Ba20OTe19 (space group P-1, triclinic) was studied in r2SCAN+rVV10, where its shear modulus equals 17 GPa and its Young's modulus equals 43 GPa.
Within r²SCAN, KBe4P3 (space group R-3m) is found to have a shear modulus of 53 GPa and a Young's modulus of 127 GPa.
Pd8Zn2Se (space group P4/mmm, tetragonal) was studied in r²SCAN, where its shear modulus equals 43 GPa and its Young's modulus equals 119 GPa.
Sr2Bi (space group P4/nmm) was studied in r²SCAN, where its shear modulus equals 21 GPa and its Young's modulus equals 50 GPa.
Ba8Sr7Ca8EuMo8O48 (space group P1, triclinic) was studied in r²SCAN, where its shear modulus equals 58 GPa and its Young's modulus equals 150 GPa.
Ni9O14 (space group P-1, triclinic) was studied in r2SCAN+U, where its shear modulus equals 89 GPa and its Young's modulus equals 231 GPa.
Within r²SCAN, Heusler Rh2MnAl is found to have a shear modulus of 94 GPa and a Young's modulus of 243 GPa.
Ni2RhCu (space group P4/mmm, tetragonal) was studied in r²SCAN, where its shear modulus equals 97 GPa and its Young's modulus equals 252 GPa.
Zr3TiC4 (space group C2/m) was studied in r²SCAN, where its shear modulus equals 170 GPa and its Young's modulus equals 411 GPa.
Within r²SCAN, Li3Cd2Zn2NbS8 (space group P-4, tetragonal) is found to have a shear modulus of 17 GPa and a Young's modulus of 44 GPa.
As measured, UB2 (P6/mmm) has a shear modulus of 145.5 GPa (polycrystal, resonant ultrasound) and a Young's modulus of 316.3 GPa (polycrystal, resonant ultrasound). AlB2-type uranium diboride was studied in r²SCAN, where its shear modulus equals 214 GPa and its Young's modulus equals 476 GPa.
Within r²SCAN, CaPtSi (space group P213) is found to have a shear modulus of 24 GPa and a Young's modulus of 65 GPa.